DFT results

## CaP2 in P21/m
DFT (LDA) results
remark: without LO-TO splitting
highest Γ-point phonon frequency: 410 cm⁻¹

## orthorhombic ZrTiGe₂O₈ in No. 71
DFT (r2SCAN) results
remark: without LO-TO splitting
highest Γ-point phonon frequency: 832 cm⁻¹

## orthorhombic K₂PbSb₂ in No. 72
PET-OMat-S (machine-learned potential) results
remark: without LO-TO splitting
highest Γ-point phonon frequency: 138 cm⁻¹

## tetragonal Ca₈Cu₃Ag in No. 89
DFT-PBEsol results
remark: without LO-TO splitting
highest Γ-point phonon frequency: 196 cm⁻¹

## rhombohedral Ba₃Lu₄O₉ in No. 146, +0.75% [11̄00]/[0001] shear strain
DFT (r2SCAN) results
remark: without LO-TO splitting
highest Γ-point phonon frequency: 685 cm⁻¹

## cubic Zn₃Te₂Cl₂ in No. 199
DFT-PBEsol results
remark: without LO-TO splitting
highest Γ-point phonon frequency: 244 cm⁻¹

## infinite-layer CaCuO₂, -1.5% strain applied along the [110] axis
DFT (r2SCAN) results
remark: without LO-TO splitting
highest Γ-point phonon frequency: 624 cm⁻¹
measured: CaCuO2 (infinite-layer, P4/mmm): highest zone-centre phonon = 573 cm⁻¹ (film, 300 K, infrared reflectivity)

## trigonal Cs₆Te₂SeS in No. 143
DFT-PBEsol results
remark: without LO-TO splitting
highest Γ-point phonon frequency: 362 cm⁻¹

## orthorhombic Ti₂Zn₃Ga in No. 25
DFT-PBEsol results
remark: without LO-TO splitting
highest Γ-point phonon frequency: 284 cm⁻¹

## tetragonal Mg₂AgAlSe₄ in No. 121, under biaxial strain of +1.6% in the (001) plane
DFT-PBEsol results
remark: without LO-TO splitting
highest Γ-point phonon frequency: 346 cm⁻¹

## rhombohedral Pb₂CdSnSe₄ in No. 160, -1.6% strain applied along the [0001] axis
DFT (r2SCAN) results
remark: without LO-TO splitting
highest Γ-point phonon frequency: 159 cm⁻¹

## hexagonal CaCuP in No. 194
DFT-PBEsol results
remark: without LO-TO splitting
highest Γ-point phonon frequency: 311 cm⁻¹